When iridium oxide (IrO2) [P4_2/mnm] is calculated with v2-sregTM, the density of electronic states g(E) within roughly 0.2 eV on either side of the Fermi level is 0.486 states/eV per atom.

When Ba2BiVN4 [P4mm] is calculated with r²SCAN, the theoretical density is 6.794 g cm⁻³, the mean NN distance is 2.225 Å, the a-axis lattice constant is 4.063 Å, the unit-cell parameter c is 8.746 Å and the average distance from the Bi site to its 5 nearest neighbors is 2.383 Å.

When N2 (Pa-3) is measured, the optical gap is 8.5 eV (film, 6 K, VUV absorption). When nitrogen (N) [Pa-3] is calculated with HSE06+D3(BJ), the theoretical band gap is 9.39 eV.

When ZnCdGe2P2As2 [C2] is calculated with GGA-PBEsol, the electron effective mass is 0.04 m₀.

When YLuO3 [R-3c] is calculated with SCAN, the average volume per atom is 13.9 Å³/atom.

We ran HSE06 on Mn6SSeTe4 [P3m1] and found that its theoretical band gap is 1.31 eV.

When Hf2PtNiSi2 [R3m] is calculated with GGA-PBEsol, the C44 is 77.10 GPa, the Poisson's ratio from the Hill-averaged bulk and shear moduli is 0.300, the vL (polycrystal) is 5.038 km/s, the isotropic aggregate VS is 2.692 km/s and the θD^el is 347.5 K.

We ran BLYP on Ni3Ag [Pm-3m] and found that its average volume per atom is 13.3 Å³/atom.

When Ag2Li2TiS4 [I-42m] (uniaxial strain ∥ [001]: -2%) is calculated with r²SCAN, the median of the energy distribution of optical transitions is 4.561 eV, the strain energy per atom is 0.800 meV per atom and the σ (uniaxial, tension positive) is -0.595 GPa.

We ran HSE06 on Mg3Cd3S4Se2 [P3m1] and found that its theoretical smallest valence-to-conduction band gap at the same k-point is 2.359 eV and its hole eff. mass (directional harmonic avg.) is 0.519 m₀.

We ran DD-r2SCANH on LaSH [P-6m2] (at p = 6 GPa) and found that its theoretical smallest valence-to-conduction band gap at the same k-point is 3.563 eV.

We ran LDA on Li3PSe4 [Pmn21] (remark: doubtful: it includes the strain energy of another functional's geometry) and found that its formation energy from the elements is -0.75 eV/atom.

When ordered Sn0.125Ge0.125Si0.75 [I-4] (ε_biax = -1.2% in the (100) plane) is calculated with CAM-B3LYP, the theoretical smallest valence-to-conduction band gap at the same k-point is 3.557 eV.

We ran HSE06 on Sc8ZrN6 [R-3] (at p = 4.5 GPa) and found that its average volume per atom is 13.7 Å³/atom.

We ran r²SCAN on CuB2SiO6 [R-3] and found that its theoretical density is 4.254 g cm⁻³, its mean NN distance is 1.492 Å, its a-axis lattice constant is 4.496 Å, its unit-cell parameter c is 14.00 Å and its average distance from the Cu site to its 6 nearest neighbors is 2.123 Å.

We ran r²SCAN on NiAg2CuO4 [P2/m] (-1% biaxial strain in the (001) plane) and found that its longest Ag bond length in the first coordination shell is 2.088 Å and its (001) out-of-plane strain is 0.487 %.

We ran rVV10 on C6H2B2Cl2O4 [P-1] (at p = 2 GPa) and found that its electron effective mass is 1.48 m₀.

We ran TM on AgPbSeF [P4/nmm] and found that its average volume per atom is 19.6 Å³/atom.

When CsCl-type CsBr [Pm-3m] (-2.4% biaxial strain in the (110) plane) is calculated with HSE06, the electron effective mass is 0.31 m₀.

When Fe3PtPdNi7 [Pmmm] is calculated with GGA-PBEsol, the formation energy from the elements is -0.06 eV/atom.

We ran r²SCAN on quaternary Heusler MnRhCoSn [F-43m] and found that its bulk elastic modulus is 165 GPa.

We ran PET-MAD-S 1.6 (machine-learned potential) on Ag5F4I [I4/m] (ε_biax = +1.5% in the (001) plane) and found that its strain energy per atom is 2.951 meV per atom and its mean in-plane normal stress in the tension-positive convention is 1.747 GPa.

As measured, SiO2 (P3121) has a volume of 12.58 Å³/atom (diffraction). When pyrite-type SiO2 [Pa-3] is calculated with BKS (force field), the average volume per atom is 7.1 Å³/atom.

When SrCuGa [P6_3/mmc] is calculated with HSEsol, the average volume per atom is 23.6 Å³/atom.

When Pt5S2Se4Te4 [P3m1] is calculated with LDA, the density of electronic states g(E) within roughly 0.4 eV on either side of the Fermi level is 0.345 states/eV per atom.

When ordered Hf0.25Zr0.75Se2 [P-4m2] is calculated with PBE0@PBE, the theoretical band gap is 1.94 eV.

We ran r²SCAN on GaSiO3 [P-31m] (applied [1-100]–[0001] shear of +1.5%) and found that its electron effective mass is 0.41 m₀.

We ran GGA-PBEsol on Rh5Ni3 [Cmmm] and found that its formation energy from the elements is 0.06 eV/atom.

In the lab, CdSnO3 (perovskite) shows a band gap of 3.0 eV. When CdSnO3 [R32] is calculated with r²SCAN, the theoretical band gap is 1.09 eV.

We ran HSEsol on Cr3Co [Pm-3n] (+1.6% uniaxial strain along [001], other dimensions held) and found that its theoretical band gap is 0.00 eV.

We ran PET-OMat-S (machine-learned potential) on PtNi6AgAl8 [Cmmm] and found that its average volume per atom is 12.9 Å³/atom.

When IrRu4Ni3 [P2/m] is calculated with r2SCAN+rVV10, the theoretical band gap is 0.00 eV.